Simulation summary

crystal & symmetry & case & observed & functional & remark & volume [Å³/atom] \\
\hline
Ge₃SSeTe & Imm2 & - & - & DFT-HSE06 & - & 23.9 \\
TaAlSi & P2₁/m & (4+4) SL & - & DFT-r2SCAN & - & 15.4 \\
MnCo6Pt & Pmm2 & - & - & MACE-MPA-0 (machine-learned potential) & - & 11.9 \\
BaSrNi₂Zn₂Si₂Ge₂ & P2 & (2+2) SL & - & DFT-PBEsol & - & 18.2 \\
Ru2P2SeS & Pc & 2 + 2 superlattice & - & DFT-PBEsol & - & 15.4 \\
Zr₂Fe & I4/mmm & - & Zr2Fe (I4/mcm): volume = 19.01 Å³/atom (diffraction) & DFT-PBEsol & - & 17.5 \\
Ba₂ZrTiO₆ & Cmcm & (2+2) SL & - & PET-OMat-S (machine-learned potential) & - & 14.1 \\
B2 NiMn & - & - & volume = 13.23 Å³/atom (diffraction) & MEAM (force field) & - & 11.7 \\
CoNiInBi & Pmn2₁ & - & - & PET-OMat-S (machine-learned potential) & - & 18.3 \\
CsTlPdSe₂ & Imm2 & - & - & DFT-r2SCAN & - & 30.9 \\
Mg₂GeSiN₄ & I4̄ & - & - & DFT-r2SCAN & - & 11.1 \\
defect chalcopyrite HgGa2S4 & I-4 & - & volume = 22.21 Å³/atom (diffraction) & DFT-PBEsol & - & 22.2 \\
Na2RhSbSe4 & P21/m & 2 + 2 superlattice & - & DFT-r2SCAN & - & 23.4 \\
PbFCl-type LaSF & - & - & volume = 19.09 Å³/atom (diffraction) & DFT-r2SCAN & - & 19.0 \\
Pd₂CuNiIn₄Bi₂ & P3m1 & (2+2) SL & - & DFT-PBEsol & - & 20.7 \\
Sc₂Te₃ & I4₁md & - & Sc2Te3 (Fddd): volume = 29.41 Å³/atom (298 K, diffraction) & DFT-r2SCAN & - & 42.9 \\
Ta2W & P4/mmm & - & - & PET-OMAD-S (machine-learned potential) & - & 16.9 \\
PdCuTe₂Se₂ & P2/m & (3+3) SL & - & DFT-r2SCAN & - & 22.0 \\
Sc₄AuAg₂Cd & R3̄m & - & - & DFT-HSE06 & - & 20.5 \\
Ti₂Au & I4/mmm & - & - & DFT-PBEsol & - & 16.6 \\
TiMoCu & P4/nmm & - & - & DFT-r2SCAN & - & 14.5 \\
Mg2Zn2S2SeTe & Pmm2 & 1 + 1 superlattice & - & DFT-PBEsol & - & 23.8 \\
BaSr₂CaIr₄ & Pm & (1+1) SL & - & PET-OMAD-S (machine-learned potential) & - & 27.0 \\
K₂TiCl₅ & P4/mmm & - & - & DFT-r2SCAN & - & 29.2 \\
FeNiCo₆Al₄ & Pmmm & (2+2) SL & - & DFT-PBEsol & - & 11.1 \\
CaRhSi & P4/nmm & - & - & SG4 & - & 19.2 \\
PbSnSe2 & R3m & - & - & DFT-r2SCAN & - & 29.8 \\
CaMgSbH & P-6m2 & - & - & DFT-PBEsol & - & 20.1 \\
Mn2Fe4SiGe & P4/mmm & 1 + 1 superlattice & - & DFT-r2SCAN & doubtful & 12.1 \\
Ni₂AlSi₂ & P3̄m1 & - & - & DFT-r2SCAN & - & 12.5 \\
B19 WIr & - & - & volume = 14.78 Å³/atom (diffraction) & LAK & - & 15.1 \\
Ga₂Se₂S & I4₁md & - & - & SevenNet-0 (machine-learned potential) & - & 28.7 \\